DFT results

At the DFT (PBEsol) level, ordered OsSi₀.₇₅Ge₀.₂₅ (space group R3, #146) (remark: without LO-TO splitting) shows a highest-frequency Γ mode without LO–TO splitting of 468 cm⁻¹. According to r2SCAN meta-GGA, WNi4Cu (space group F-43m) has a mean density of states in a window of roughly ±0.2 eV centred on EF of 0.910 states/eV per atom, a Drude ħω_p (rms average over x, y and z) of 3.208 eV and an orientationally averaged ρλ figure of merit of 10.90 10⁻¹⁶ Ω m². At the MACE-MPA-0 (machine-learned potential) level, wurtz-kesterite ZnAg₂SiS₄ (-3% strain along the [001] axis, no transverse cell relaxation) shows a strain energy Es of 5.007 meV/atom and a uniaxial tensile stress (negative in compression) of -2.483 GPa. Experiment gives HfIr3 (Pm-3m) a volume of 15.23 Å³/atom (diffraction). At the mBEEF level, HfIr3 (space group Pm-3m) shows a V/N of 14.7 Å³/atom. According to MS2, Ca₃AsIBr₂ (space group P4/mmm, #123) has an electron band mass of 0.37 m_e. According to PET-OMAD-S (machine-learned potential), ordered Sc₀.₂₅In₀.₂₅Ga₀.₅N (space group R3̄m, #166) ((0001) biaxial strain, ε = -2.4%) has a strain energy Es of 19.63 meV/atom and a half-trace of the in-plane stress tensor (compression negative) of -12.75 GPa. At the DFT-LDA level, PdTiGe (space group F4̄3m, #216) ((110) biaxial strain, ε = -1.5%) shows a strain energy Es of 6.941 meV/atom and a half-trace of the in-plane stress tensor (compression negative) of -4.312 GPa. According to HSE06 hybrid DFT, Be₂MgSeS₂ (space group Cc, #9) (+2.4% uniaxial deformation along [001]) has a calculated band-gap energy of 3.89 eV. At the DFT (PBEsol) level, Ba2Cu2Cd2S5 (space group C2/m) shows an electron band mass of 0.24 m_e. According to DFT (PBEsol), Ca₆Ge₂O (space group Fm3̄m, #225) has a calculated band-gap energy of 0.22 eV. According to r²SCAN+rVV10, InCuNi (space group Imma, #74) has a V/N of 16.2 Å³/atom. At the DFT (PBEsol) level, V2B3 (space group Cmcm) (+3% uniaxial strain along [100]) shows a min. optical phonon freq. at Γ (imag. as negative) of 186.1 cm⁻¹. According to r²SCAN-L, InScK₂I₄Br₂ (space group P1̄, #2) (same cell size and shape as Rb₂ScInI₄Br₂) has a calculated band-gap energy of 2.21 eV. According to r²SCAN+SOC, Zr2BTe (space group P63/mmc) has a mean density of states in a window of roughly ±0.2 eV centred on EF of 0.481 states/eV per atom. According to r2SCAN meta-GGA, Pb4CdSe5 (space group R-3m) has a V/N of 28.1 Å³/atom. At the MACE-MPA-0 (machine-learned potential) level, NbCo4Al (space group F-43m) (+1.5% uniaxial strain along [001]) shows a strain energy Es of 1.292 meV/atom and a uniaxial tensile stress (negative in compression) of 2.240 GPa. According to HSEsol, ordered In₀.₅GaAl₀.₅O₃ (space group R3̄, #148) (at 2.5 gigapascals) has a calculated minimum vertical band gap of 4.618 eV. At the LDA+U level, Al₂CuAsSe₂ (space group I4̄m2, #119) shows a V/N of 21.4 Å³/atom. At the r²SCAN+D3(BJ) level, ordered AlSeCl₀.₅Br₀.₅ (space group Cm, #8) (remark: without LO-TO splitting) shows a highest-frequency Γ mode without LO–TO splitting of 550 cm⁻¹. According to HSE06 hybrid DFT, Al₅Ga₂As₇ (space group R3m, #160) has a calculated band-gap energy of 1.93 eV. At the DFT-LDA level, Co4Ni (space group Immm) shows a calculated band-gap energy of 0.00 eV. At the r²SCAN+D3(BJ) level, GeF4 (space group I-43m) (remark: without LO-TO splitting) shows a highest-frequency Γ mode without LO–TO splitting of 753 cm⁻¹. At the r2SCAN meta-GGA level, Sc₂SSe₂ (space group Immm, #71) shows a calculated band-gap energy of 0.76 eV. According to r²SCAN+D3(BJ), SnHf₂S₃Se₃ (space group P3m1, #156) (biaxially strained by +3% in the (0001) plane, cell otherwise fixed) has a min. optical phonon freq. at Γ (imag. as negative) of 15.83 cm⁻¹.